First-principles data

Within r2SCAN, GaBAsSb (Cc, no. 9) is found to have a theoretical E_gap of 0.51 eV. CuCdGaS3 (Cm) was studied in HSE06 (remark: doubtful), where its hole conductivity effective mass (directional harmonic mean) equals 0.469 mₑ. TiRu3 (Pm-3m, no. 221) was studied in HISS+SOC (remark: without LO-TO splitting), where its top zone-centre optical mode equals 243 cm⁻¹. K2ThSnS4 (P2/m, no. 10) (on the lattice of Tl2ThSnS4) was studied in OFR2, where its theoretical smallest valence-to-conduction band gap at the same k-point equals 1.598 eV. SrCa3Te4 (Cmmm, no. 65) was studied in PBEsol, where its highest phonon frequency at q = 0 for the cell used in the calculation equals 209.4 cm⁻¹. Within HSE06+D3(BJ), AlSiS (R-3m, no. 166) (at 4 GPa) is found to have a theoretical smallest valence-to-conduction band gap at the same k-point of 2.476 eV. CaRuNiGa2 (I-4m2) was studied in HSEsol (remark: without LO-TO splitting), where its top zone-centre optical mode equals 305 cm⁻¹. VWRuC (P-6m2, no. 187) was studied in SCAN, where its enthalpy of formation equals -0.22 eV per atom. Within ωB97X, GeSi3 (Pmn21, no. 31) is found to have a theoretical smallest valence-to-conduction band gap at the same k-point of 5.402 eV. Experimentally, unstrained BaTiO3 (R3m) has a volume of 12.83 Å³/atom (diffraction). rhombohedral barium titanate (+2% biaxial strain in the (10-10) plane) was studied in PBEsol, where its volume per atom equals 13.1 Å³/atom. SrRuHgH6 (R3m, no. 160) was studied in HSE06, where its theoretical E_gap equals 3.25 eV. Pt2Se3Te (P3m1) (at 2 GPa) was studied in r2SCAN+D3(BJ), where its theoretical E_gap equals 0.00 eV.